Simulation summary

SevenNet-0 (machine-learned potential) gives Al<sub>2</sub>Ga<sub>4</sub>P<sub>3</sub>As<sub>3</sub> (Cm) an atomic volume of 22.2 Å3/atom.
PBEsol+D3 predicts that a (11-20) slab of InN (indium nitride) (7.2 Å thick film) has an ionization potential of 5.35 eV.
HSEsol predicts that a neutral N vacancy (VN) in GaScN<sub>2</sub> (P-4m2) (calculated in a cell of 32 atoms) has a theoretical largest gap near E<sub>F</sub> of 0.972 eV, a theoretical E<sub>LUMO</sub> − E<sub>HOMO</sub> of 0.549 eV and a largest local magnetic moment (spin contribution) of 0.060 μB.
LDA gives a two-dimensional structure of AgBiAsCl (R3m) (number of layers: 4) an energy of cleavage of 0.78 J m-2.
PBEsol predicts that MgMnGe (P4/nmm) has a near-Fermi-level density of states (DOS, window half-width ≈ 0.2 eV) of 0.535 states/eV per atom, an electron spin polarization in an energy window around E<sub>F</sub> of -16.66 % and a largest local magnetic moment (spin contribution) of 2.024 μB. When MgMnGe (P4/nmm) is measured, the ordered moment is 3.3 μB (powder, for Mn, 2 K, neutron diffraction).
MS2 gives P substituting for C (site 2 of 3) in Ta3NbC3 (R3m) (1 in 12) a near-Fermi-level density of states (DOS, window half-width ≈ 0.4 eV) of 0.361 states/eV per atom.
LDA predicts that the (11-20) surface of CdMnTe2 (P-3m1) (4.1 Å film) has an average nearest-neighbor distance ⟨d<sub>NN</sub>⟩ of 2.794 Å, a height difference between the highest and lowest nuclei in the film of 2.886 Å and a smallest interatomic separation of 2.764 Å.
HSE06@PBE predicts that a (11-20)-oriented PbSnO<sub>2</sub> surface (R3m) (7.6 Å thick film) has an ionization potential of 5.16 eV.
PBE predicts that Ti incorporated on the In sublattice (TiIn) (site 1 of 4) in In<sub>6</sub>N<sub>5</sub>As (R3) (x_Ti = 16.7%) has a theoretical largest gap near E<sub>F</sub> of 0.525 eV and a theoretical E<sub>LUMO</sub> − E<sub>HOMO</sub> of 0.000 eV.
RPBE gives CoFeTe2(1 0 0) surface (Imm2) (3.9 Å film) (remark: doubtful) a total magnetic moment per atom of 0.39 Bohr magnetons per atom.
PBE gives Ti incorporated on the Mo sublattice (TiMo) (site 1 of 2) in MoN (molybdenum mononitride) (P6<sub>3</sub>/mmc) (site fraction 1/16) a near-Fermi-level density of states (DOS, window half-width ≈ 0.4 eV) of 0.383 states/eV per atom.
PBEsol predicts that Fe<sub>3</sub>NiB<sub>2</sub> (Cmcm) has a lattice constant a of 7.000 Å, a lattice parameter b of 7.145 Å and a lattice parameter c of 4.139 Å.